Calculations on RbAcTe₂ (#194) (using the CsAcTe₂ cell parameters) with DD-PBE0 yield a calculated min. direct gap of 3.451 eV.
With HISS, we obtain for Rb₂PdF₃Cl (#38) (using the K₂PdF₃Cl cell parameters) a calculated min. direct gap of 4.599 eV.
With optB88-vdW, we obtain for Ba₂NBr (#166) a calculated min. direct gap of 1.067 eV.
With PBEsol+D3, we obtain for Ca₃STe₂ (#139) (using the Sr₃STe₂ cell parameters) a calculated min. direct gap of 2.116 eV.
With HSE06, we obtain for HgCd₃S₂Te₂ (#156) a calculated min. direct gap of 0.532 eV.
Calculations on LaTeO₃F (#2) (+0.5% strain applied along the [100] axis) with HSE06 yield a calculated min. direct gap of 5.136 eV.
With HSE06, we obtain for CaZn₇S₅Se₃ (#156) a calculated min. direct gap of 2.413 eV.
Calculations on strontium hafnate (#63) (+2% biaxial strain parallel to (001), zero out-of-plane strain) with LDA yield a calculated min. direct gap of 3.838 eV. As measured, SrHfO3 (Pnma) has a band gap of 6.1 eV (film, spectroscopic ellipsometry).
With GLLB-SC, we obtain for CdZn₃Se₄ (#115) (+0.75% (110) biaxial strain) a calculated min. direct gap of 1.781 eV. Experimentally, CdZn3Se4 (alloy, F-43m) has a band gap of 2.46 eV (film, 15 K, photoluminescence).
With HSE06+D3(BJ), we obtain for WMo2S2Se4 (Cm) a calculated min. direct gap of 1.711 eV.
With HSE06, we obtain for Cs₂NaLiTe₂ (#115) a calculated min. direct gap of 3.183 eV.
Calculations on Mg₂Pb₂SnS₅ (#160) (uniaxial ε_[0001] = +2.4%, ε_⊥ = 0) with r²SCAN yield a calculated min. direct gap of 1.261 eV.